{"compound": "SrMgTe2", "space_group": "R-3m", "method": "r²SCAN+rVV10", "calculated min. direct gap [eV]": 2.77}
{"compound": "orthorhombic KHg2GaS4", "space_group": "I222, No. 23", "method": "HSE", "calculated min. direct gap [eV]": 2.68, "calculated Eg (with SOC) [eV]": 2.40}
{"compound": "AgAlTe2", "space_group": "I-42d", "method": "HSEsol", "calculated min. direct gap [eV]": 2.09, "mass per unit volume [g/cc]": 5.43, "formation energy ΔEcp relative to the most competing phases [meV per atom]": -61, "experimental value": "band gap 2.2 eV (chalcopyrite)"}
{"compound": "tetragonal Li2Mg3SnP4", "space_group": "I-42m, No. 121", "method": "HSE", "calculated min. direct gap [eV]": 2.30, "calculated Eg (with SOC) [eV]": 2.28}
{"compound": "monoclinic H2TeO4", "space_group": "P2_1/c, No. 14", "method": "HSE", "calculated min. direct gap [eV]": 4.03}
{"compound": "monoclinic LiCaLaWO6", "space_group": "P2_1, No. 4", "method": "HSE", "calculated min. direct gap [eV]": 4.96}
{"compound": "trigonal K2TeO3", "space_group": "P-3, No. 147", "method": "HSE", "calculated min. direct gap [eV]": 4.98, "calculated Eg (with SOC) [eV]": 4.74}
{"compound": "2H-MoS2", "method": "HSE", "calculated min. direct gap [eV]": 2.08}
{"compound": "K2CuCrF6", "space_group": "Fm-3m", "method": "r²SCAN+U", "calculated min. direct gap [eV]": 1.23}
{"compound": "Cu2MoO4", "space_group": "I41/a", "method": "r²SCAN+U", "calculated min. direct gap [eV]": 2.09}
{"compound": "monoclinic Sr4RhSn2O10", "space_group": "P2_1/c, No. 14", "method": "r²SCAN", "calculated min. direct gap [eV]": 0.23}
{"compound": "monoclinic Na4Al3Ge3O14H", "space_group": "Cc, No. 9", "system": "no spin", "method": "r²SCAN", "calculated min. direct gap [eV]": 3.01}
{"compound": "trigonal InRe3N6", "space_group": "P3_1, No. 144", "method": "HSE", "calculated min. direct gap [eV]": 1.10, "calculated Eg (with SOC) [eV]": 1.01}
{"compound": "Ba4Sr3O2(O2)5", "space_group": "C2/m", "method": "HSE", "calculated min. direct gap [eV]": 3.42, "calculated Eg (with SOC) [eV]": 3.41, "mass per unit volume [g/cc]": 5.18, "formation energy ΔEcp relative to the most competing phases [meV per atom]": 89}
{"compound": "rhombohedral Hg3GaF6", "space_group": "R-3m, No. 166", "method": "HSE", "calculated min. direct gap [eV]": 2.64}
{"compound": "rhombohedral MgInAsTe", "space_group": "R3m, No. 160", "method": "HSE", "calculated min. direct gap [eV]": 0.89, "calculated Eg (with SOC) [eV]": 0.76}
{"compound": "Sr3NiNb2O9", "space_group": "P-3c1", "method": "HSE", "calculated min. direct gap [eV]": 4.17}
{"compound": "rhombohedral TlHoTe2", "space_group": "R-3m, No. 166", "method": "HSE", "remark": "4f levels left out", "calculated min. direct gap [eV]": 1.97, "calculated Eg (with SOC) [eV]": 0.83}
{"compound": "PbIBr", "space_group": "Pca21", "method": "HSE06+D3", "calculated min. direct gap [eV]": 3.25, "mass per unit volume [g/cc]": 6.66}
{"compound": "orthorhombic BaYCuS3", "space_group": "Cmcm, No. 63", "method": "HSE", "calculated min. direct gap [eV]": 2.37}
{"compound": "cubic Li2CaNi3O8", "space_group": "P4_332, No. 212", "method": "HSE", "calculated min. direct gap [eV]": 2.95}
{"compound": "rhombohedral BaOsF6", "space_group": "R-3, No. 148", "method": "HSE", "calculated min. direct gap [eV]": 2.29, "calculated Eg (with SOC) [eV]": 1.96}
{"compound": "orthorhombic SrNb2Se4", "space_group": "P2_12_12_1, No. 19", "method": "HSE", "calculated min. direct gap [eV]": 1.23, "calculated Eg (with SOC) [eV]": 1.08}
{"compound": "orthorhombic TlGaCl6", "space_group": "P2_12_12, No. 18", "method": "HSE", "calculated min. direct gap [eV]": 2.18, "calculated Eg (with SOC) [eV]": 2.10}
{"compound": "tetragonal Ra4BaO5", "space_group": "I4/m, No. 87", "method": "HSE", "calculated min. direct gap [eV]": 3.09}
{"compound": "orthorhombic BaLu2Te4", "space_group": "Pnma, No. 62", "method": "HSE", "calculated min. direct gap [eV]": 1.33, "calculated Eg (with SOC) [eV]": 1.07}
{"compound": "orthorhombic TbCrO3", "space_group": "Pnma, No. 62", "method": "r²SCAN+U", "remark": "4f levels left out", "calculated min. direct gap [eV]": 3.05, "experimental value": "band gap 3.27 eV (powder, UV-Vis diffuse reflectance)"}
{"compound": "triclinic Cs2Sb2TeS3", "space_group": "P-1, No. 2", "method": "HSE", "calculated min. direct gap [eV]": 1.82, "calculated Eg (with SOC) [eV]": 1.72}
{"compound": "BaAc2GeSe2", "space_group": "P-3m1", "method": "r²SCAN+rVV10", "calculated min. direct gap [eV]": 0.08}
{"compound": "rhombohedral KScS2", "space_group": "R-3m, No. 166", "method": "HSE", "calculated min. direct gap [eV]": 3.71}
{"compound": "triclinic Mn4O4(HF)2(H5O2)(OH)4F5", "space_group": "P-1, No. 2", "method": "HSE", "calculated min. direct gap [eV]": 3.11}
{"compound": "rock-salt CdS", "method": "HSEsol", "calculated min. direct gap [eV]": 2.91, "mass per unit volume [g/cc]": 6.13, "formation energy ΔEcp relative to the most competing phases [meV per atom]": 103, "experimental value": "CdS (P63mc): band gap 2.58 eV (at 1.3 K); CdS (hexagonal, P63mc): density 4.82 g/cm³ (298 K)"}